First-principles data

According to DFT (PBEsol), SnGe2Si2 (Cm) (biaxially strained by -2% in the (100) plane) (remark: doubtful: the gap is so narrow that the bands may be crossed or inverted) has a theoretical bandgap of 0.07 eV.

According to MACE-MPA-0 (machine-learned potential), NiAl7 (C2/m) has a min. optical phonon freq. at Γ (imag. as negative) of 61.76 1/cm.

At the AM05 level, AlN (F-43m) shows a theoretical direct gap E_g,dir of 4.240 eV. In the lab, AlN (F-43m) shows a smallest direct gap of 5.93 eV (film, spectroscopic ellipsometry).

According to DFT (PBEsol), BaSrTi2O6 (P4/mmm) (under uniaxial strain of -1% in the [001] direction) has a cell volume per atom of 12.1 Å³ per atom.

According to MACE-MPA-0+D3(BJ) (machine-learned potential), tetragonal SrSnO3 (I4/mcm) has a ΔE relative to Pm-3m of -38.81 meV/atom.

At the DFT (PBE) level, cubic perovskite BaZrO3 (biaxially strained by -2% in the (111) plane) shows a cell parameter a of 4.194 Å, a D_calc of 6.231 g/cm^3, a mean nearest-neighbor separation of 2.264 Å, a shortest bond length from O to its first coordination sphere of 2.097 Å, a first-shell O bond distance (max.) of 2.097 Å and a strain perpendicular to the (111) plane of 1.526 %. Measurements on BaZrO3 (cubic perovskite, Pm-3m) find a = 4.195 Å (powder, undoped, XRD Rietveld refinement). Measurements on unstrained BaZrO3 (cubic, Pm-3m) find a density of 6.26 g/cm³ (theoretical (X-ray) density).

According to DFT (r2SCAN), InB4N5 (R3m) (using the GaB4N5 cell parameters) has a mean nearest-neighbor separation of 1.531 Å and an In-site bond length averaged over the 4 nearest neighbours of 1.986 Å.

At the PBE0@PBE level, KBBF (KBe2BO3F2) (-2.25% (0001) biaxial strain, out-of-plane dimension fixed) shows a theoretical direct gap E_g,dir of 8.589 eV. When unstrained KBe2BO3F2 (R32) is measured, the optical gap is 9.7 eV (7 K, lowest).

According to DFT (PBE), PtPdGeSi (Pmn2_1) has a cell volume per atom of 16.0 Å³ per atom.

At the DFT (r2SCAN) level, InGa5As6 (P3m1) shows a Debye temperature derived from elastic moduli of 324.7 K.

At the rSCAN level, a 2D form of Sn3PbO4 (-0.8% in-plane uniaxial strain perpendicular to the shortest lattice vector) (remark: doubtful) shows an ionization potential of 5.80 eV.

At the DFT (PBEsol) level, Zr2NbN3 (P-3m1) (biaxially strained by +1% in the (0001) plane) shows a strain perpendicular to the (0001) plane of -0.896 %.

At the DFT (PBE) level, InAl2As3 (P3m1) shows an arithmetic mean of the Voigt and Reuss shear moduli of 34.11 GPa, a Hill-averaged Young's modulus of 86.10 GPa, a C11 of 111.6 GPa, a C12 of 37.53 GPa and a C13 of 30.88 GPa.

According to MACE-MPA-0 (machine-learned potential), Ba2ZrTiO6 (P4/mmm) has a cell volume per atom of 14.2 Å³ per atom.

According to PET-OMat-S+D3(BJ) (machine-learned potential), SrMgSe2 (R-3m) (-1.5% biaxial strain in the (0001) plane) has a cell volume per atom of 24.2 Å³ per atom.

At the DFT (r2SCAN) level, Ba2YCu3O8 (P4/mmm) shows a cell parameter a of 3.886 Å, a lattice constant c of 11.43 Å, a D_calc of 6.563 g/cm^3, a mean nearest-neighbor separation of 2.106 Å, a shortest bond length from Cu to its first coordination sphere of 1.943 Å and a first-shell Cu bond distance (max.) of 1.999 Å.

According to DFT (PBE), NbAl5 (R-3c) has a density of electronic states g(E) within roughly 0.4 eV on either side of the Fermi level of 0.294 states/eV per atom.

At the DFT (PBE) level, FeB-type TiSi (Pnma) (+2.25% biaxial strain in the (001) plane) shows a density of electronic states g(E) within roughly 0.2 eV on either side of the Fermi level of 0.323 states/eV per atom, a ΔE vs. the undeformed cell of 12.68 meV/atom and a mean biaxial stress (tension positive) of 6.384 GPa.

According to DFT (LDA), Pb2ZrSnO6 (P4mm) has a directionally averaged hole effective mass (harmonic mean) of 1.065 mₑ.

At the DFT (PBEsol) level, LuGa2AlO6 (Cm) (using the ScGa2AlO6 cell parameters) shows a mean nearest-neighbor separation of 1.897 Å and a Lu-site bond length averaged over the 6 nearest neighbours of 2.135 Å.

According to DFT (LDA), Mo3WS8 (Imm2) (biaxially strained by +1% in the (010) plane) has a directionally averaged hole effective mass (harmonic mean) of 0.602 mₑ, a ΔE vs. the undeformed cell of 3.208 meV/atom and a mean biaxial stress (tension positive) of 2.971 GPa.

At the LAK level, rock-salt ZnO (Fm-3m) shows a Voigt-Reuss-Hill Poisson ratio ν_VRH of 0.325, a v_L (polycrystal) of 6.591 km/s, a polycrystalline transverse sound velocity of 3.358 km/s and a Debye temperature derived from elastic moduli of 518.0 K. Experiment gives ZnO (P63mc) a transverse speed of sound of 2.84 km/s (Voigt-Reuss-Hill average of measured elastic constants) and a Debye temperature of 416 K. Experiment gives ZnO (hexagonal, point group 6mm, P63mc) a longitudinal speed of sound of 6400 m/s (single crystal, extensional mode). Experiment gives ZnO (wurtzite, P63mc) a Poisson's ratio of 0.353 (single crystal, average computed from measured stiffnesses).

At the DFT (PBEsol) level, WC-type TaN (biaxially strained by +1.2% in the (0001) plane) (remark: without LO-TO splitting) shows an ω_max(Γ) of 540 1/cm.

According to DFT (LDA), Sn5S4Se (I4/mmm) has a cell volume per atom of 23.7 Å³ per atom.